Formula & Symmetry & System & Theory & Cell volume per atom [Å^3/atom] & observed \\
\hline
Co5B2P & I4/mcm & - & DFT (PBE) & 9.1 & - \\
Mg2Sn2GeO8 & C2/m & - & DFT (PBE) & 12.2 & - \\
C2Si & P3m1 & - & DFT-LDA & 8.7 & - \\
ordered WGe0.5Si1.5 & Pm & +1.5% uniaxial strain along [001] & DFT (PBEsol) & 13.9 & - \\
Ni3Fe & R-3m & -3.6% uniaxial strain along [0001] & PET-OMat-S (machine-learned potential) & 10.4 & unstrained Ni3Fe (Pm-3m): volume 11.14 Å³/atom (diffraction) \\
ideal β-cristobalite SiO2 & - & -2.4% uniaxial strain along [001] & non-SCC DFTB (tight binding) & 16.1 & unstrained SiO2 (Fd-3m): volume 15.04 Å³/atom (diffraction) \\
rutile HfO2 & P4_2/mnm & started as rutile & DFT (PBEsol) & 12.3 & HfO2 (P21/c): volume 11.53 Å³/atom (diffraction) \\
TiO2 & Fd-3m & - & Buckingham (force field) & 25.5 & TiO2 (P42/mnm): volume 10.39 Å³/atom (300 K, diffraction) \\